{"formula": "Mn₃FeSi₄", "sg": "R3, #146", "case": "+4.5% shear deformation between [11̄00] and [0001]", "xc": "LDA", "density of states within about 0.2 eV of the Fermi level [states/eV per atom]": 0.771, "spin polarisation near the Fermi level [%]": -38.32, "largest spin moment on one atom [μB]": 1.034}
{"formula": "L10 NiPt", "sg": "P4/mmm, #123", "xc": "WC", "density of states within about 0.2 eV of the Fermi level [states/eV per atom]": 1.507, "mean Fermi velocity [10⁵ m/s]": 3.261, "spin polarisation near the Fermi level [%]": -39.82, "largest spin moment on one atom [μB]": 0.657, "experiment": "Ni0.5Pt0.5 (alloy, Fm-3m): ordered moment = 0.28 μB (for Ni, magnetic diffuse neutron scattering)"}
{"formula": "CaSn", "sg": "Cmcm, #63", "xc": "PBE", "density of states within about 0.2 eV of the Fermi level [states/eV per atom]": 0.486}
{"formula": "YAl₂Si₂", "sg": "P3̄m1, #164", "xc": "r2SCAN", "density of states within about 0.2 eV of the Fermi level [states/eV per atom]": 0.304}
{"formula": "HfTaB2", "sg": "P4/mmm", "xc": "WC", "density of states within about 0.2 eV of the Fermi level [states/eV per atom]": 0.316, "mean Fermi velocity [10⁵ m/s]": 7.704}
{"formula": "AuAlN₂", "sg": "R3m, #160", "xc": "rev-vdW-DF2", "density of states within about 0.2 eV of the Fermi level [states/eV per atom]": 0.613, "mean Fermi velocity [10⁵ m/s]": 2.776}
{"formula": "WCu", "sg": "R3̄m, #166", "case": "same cell size and shape as WNi", "xc": "PBE", "density of states within about 0.2 eV of the Fermi level [states/eV per atom]": 0.617, "mean Fermi velocity [10⁵ m/s]": 5.656}
{"formula": "GeCSi₆", "sg": "R3, #146", "case": "(0001)-plane biaxial strain: -3%, cell clamped out of plane", "xc": "LAK", "density of states within about 0.2 eV of the Fermi level [states/eV per atom]": 0.118}
{"formula": "CrW₃C₂N₂", "sg": "Fmm2, #42", "case": "(001) plane strained biaxially by -1.2%", "xc": "r2SCAN", "density of states within about 0.2 eV of the Fermi level [states/eV per atom]": 0.364, "energy relative to the unstrained cell [meV/atom]": 8.233, "mean in-plane stress, positive in tension [GPa]": -11.51}
{"formula": "TaSiGe₂", "sg": "R3m, #160", "xc": "PBEsol", "density of states within about 0.2 eV of the Fermi level [states/eV per atom]": 0.653, "mean Fermi velocity [10⁵ m/s]": 2.895}
{"formula": "LaTiAl4", "sg": "P6/mmm", "case": "+3% uniaxial strain along [11-20]", "xc": "PW91", "density of states within about 0.2 eV of the Fermi level [states/eV per atom]": 0.648}
{"formula": "Nb₃Sb", "sg": "Pm3̄n, #223", "case": "(111) plane strained biaxially by +1%", "xc": "r2SCAN", "density of states within about 0.2 eV of the Fermi level [states/eV per atom]": 0.544, "energy relative to the unstrained cell [meV/atom]": 3.125, "mean in-plane stress, positive in tension [GPa]": 2.689}